Simulation summary

* AuNa4IBrCl (P2/m, No. 10), +1.6% uniaxial strain along [001]: DFT (r2SCAN) longest Au bond length in the first coordination shell 3.068 Å, average transverse strain -0.458 %
* CoRhCaP2 (I-4m2, No. 119): DFT (PBEsol) average volume per atom 14.5 Å³/atom
* BaSr3Zn2 (P4mm): PBEsol+D3(BJ) E_form -0.11 eV per atom
* RuCrZrV (P4mm, No. 99), on the lattice of TaZrCrRu: DFT (r2SCAN) (remark: doubtful; without LO-TO splitting) top zone-centre optical mode 241 cm⁻¹
* ZnRu2V (P4/mmm, No. 123), at 16 GPa: hybrid DFT (HSE06) (remark: without LO-TO splitting) top zone-centre optical mode 322 cm⁻¹
* Ag2KCs3As2 (Pm, No. 6): hybrid DFT (HSE06) electron effective mass m* 0.32 mₑ
* La3Sb2S (P-3m1, No. 164): r²SCAN+SOC E_form -1.81 eV per atom
* Mo3TiS4Te4 (P3m1, No. 156), +1% uniaxial strain along [11-20]: rVV10 density of electronic states g(E) within roughly 0.4 eV on either side of the Fermi level 0.397 states/eV per atom, elastic strain energy 0.620 meV atom⁻¹, uniaxial tensile stress (negative in compression) 0.959 GPa
* AuCuLu10 (I4/mmm, No. 139), +1.2% uniaxial strain along [001]: DFT (r2SCAN) cell parameter a 4.811 Å, lattice constant c 27.68 Å, calculated density 10.42 g/cm³, average nearest-neighbor distance ⟨d_NN⟩ 3.187 Å, smallest first-neighbour distance of gold 2.972 Å, longest Au bond length in the first coordination shell 2.972 Å
* Zn3Cd2S5 (Imm2, No. 44): DFT (r2SCAN) lowest optical phonon frequency at Γ (imaginary shown as negative) 48.01 cm⁻¹, average κ_L at room temperature 10.56 W m-1 K-1, mean κ_lat of the monoisotopic crystal at room temperature 11.03 W m-1 K-1
* PtTe2 (P-3m1, No. 164), +1% uniaxial strain along [11-20]: DFT (r2SCAN) calculated energy gap 0.00 eV [experiment: PtTe2 (layered 1T, P-3m1): band gap 0.5 eV (monolayer, scanning tunneling spectroscopy)]
* AlAg4Sc (F-43m, No. 216): hybrid DFT (HSE06) (remark: doubtful) density of electronic states g(E) within roughly 0.2 eV on either side of the Fermi level 0.159 states/eV per atom
* Nb2SiC (P63/mmc): MS0 calculated energy gap 0.00 eV
* Al2PtIr (Fm-3m, No. 225): hybrid DFT (HSE06) E_form -1.03 eV per atom
* LiScS2 (I41/amd): PET-OMat-S (machine-learned potential) average volume per atom 17.9 Å³/atom
* SnInCuMg (P3m1, No. 156): optB86b-vdW (remark: doubtful) mean magnitude of the group velocity on the Fermi surface 9.169 10⁵ m/s
* VSe2 (P42/mnm, No. 136): DFT (r2SCAN) (remark: doubtful: it relaxed to a cell whose proportions differ from the given one's by over 8%) density of electronic states g(E) within roughly 0.2 eV on either side of the Fermi level 0.586 states/eV per atom, spin polarisation in the vicinity of the Fermi level 82.82 %, largest on-site spin moment 1.716 μ_B
* Tl2ICl (Amm2, No. 38): TASK electron effective mass m* 0.68 mₑ
* CrMoV2 (Fm-3m, No. 225), +1.5% uniaxial strain along [110]: DFT-LDA average volume per atom 12.7 Å³/atom
* HfSnS2Te2 (P-3m1): DFT-LDA lowest optical phonon frequency at Γ (imaginary shown as negative) 35.63 cm⁻¹
* Mo4S3SeTe4 (P3m1, No. 156): r²SCAN+rVV10 cell parameter a 3.361 Å, lattice constant c 26.82 Å, calculated density 6.766 g/cm³, average nearest-neighbor distance ⟨d_NN⟩ 2.579 Å, smallest first-neighbour distance of sulfur 2.444 Å, longest S bond length in the first coordination shell 2.452 Å
* W3Nb (P4/mmm, No. 123): MACE-MPA-0 (machine-learned potential) (remark: without LO-TO splitting) top zone-centre optical mode 249 cm⁻¹
* FeB4 (Pnnm, No. 58): PET-OMAD-S (machine-learned potential) G_H 169.5 GPa, E_Hill 418.2 GPa, Poisson's ratio (Voigt–Reuss–Hill average) 0.234, v_L (polycrystal) 10.22 km/s, v_t (polycrystal) 6.021 km/s, Debye temperature (elastic) 1036 K
* GaMg2Si (Amm2, No. 38): r²SCAN-L E_form -0.10 eV per atom
* AlGa2As3 (C222, No. 21): GFN1-xTB (tight binding) B_0 59 GPa
* PdNiPt8 (P4/m, No. 83): hybrid DFT (HSE06) calculated energy gap 0.00 eV
* InPbSnI7 (Cm, No. 8): DFT (PBEsol) (remark: doubtful: two programs disagree under PBEsol) hole conductivity effective mass (directional harmonic mean) 1.608 mₑ
* InB2P2Sb (P3m1, No. 156): DFT (PBEsol) B_0 91 GPa
* Al2Fe7 (P-3m1, No. 164), +3.6% biaxial strain in the (0001) plane: DFT (r2SCAN) out-of-plane strain ε_⊥ for the (0001) orientation -0.944 %
* SrO2 (Immm, No. 71), at 7.5 GPa: hybrid DFT (HSE06) average volume per atom 14.2 Å³/atom [experiment: SrO2 (I4/mmm) at ambient pressure: volume 13.76 Å³/atom (diffraction)]
* IrSc5 (C2/m, No. 12): DFT (PBEsol) E_form -0.35 eV per atom
* IrFe4 (I4/m, No. 87), +2% uniaxial strain along [110]: SevenNet-0 (machine-learned potential) average volume per atom 12.0 Å³/atom